{"compound": "trigonal Zn2Ga2Sn", "space_group": "P-3m1", "method": "DFT (PBEsol)", "volume [Å³ per atom]": 19.6}
{"compound": "rhombohedral Ti3S3Se2Te", "space_group": "R3", "system": "at 1.5 GPa", "method": "HSE06+D3(BJ)", "volume [Å³ per atom]": 19.3}
{"compound": "monoclinic PdPtNi2Te8", "space_group": "C2/m", "method": "r2SCAN+D3(BJ)", "volume [Å³ per atom]": 23.5}
{"compound": "cubic PtGaSi", "space_group": "F-43m", "method": "DFT (PBEsol)", "volume [Å³ per atom]": 16.6}
{"compound": "hexagonal Sc3CoAl3Sn2", "space_group": "P-62m", "method": "HSE06 hybrid DFT", "volume [Å³ per atom]": 18.9}
{"compound": "α′-Ag3In", "space_group": "Pm-3m", "system": "-0.5% uniaxial strain along [111]", "method": "PET-OMAD-S (machine-learned potential)", "volume [Å³ per atom]": 17.7, "lab value": "unstrained Ag3In (Pm-3m): volume = 17.79 Å³/atom (diffraction)"}
{"compound": "Ti3Cu2", "space_group": "I4/mmm", "method": "EAM (force field)", "volume [Å³ per atom]": 15.4}
{"compound": "trigonal Ta5VC6", "space_group": "P-3m1", "method": "PET-OMat-S (machine-learned potential)", "volume [Å³ per atom]": 10.9}
{"compound": "HfNbInAl", "space_group": "P4mm", "method": "TM", "volume [Å³ per atom]": 18.6}
{"compound": "tetragonal BeZn3S4", "space_group": "I-42m", "method": "PET-OMAD-S (machine-learned potential)", "volume [Å³ per atom]": 17.8}
{"compound": "tetragonal MgYScPt2", "space_group": "I-4m2", "method": "r2SCAN meta-GGA", "volume [Å³ per atom]": 20.8}
{"compound": "ZnAl2Se4", "space_group": "I-42m", "method": "DFT (PBEsol)", "volume [Å³ per atom]": 23.4, "lab value": "ZnAl2Se4 (I-4): volume = 23.58 Å³/atom (diffraction)"}